cubic perovskite CsCaBr3 (Pm-3m): theory against experiment

Melting point. Measurements give 1096 K (differential thermal analysis) and 821 °C, or 1094 K (congruent, differential thermal analysis). Calculations give 941 K with DFT-r2SCAN.

Lattice constant a. Experiment gives 5.69 Å. Calculations give 5.645 Å with DFT-PBEsol, 5.77 Å with DFT-PBE and 5.714 Å with DFT-r2SCAN.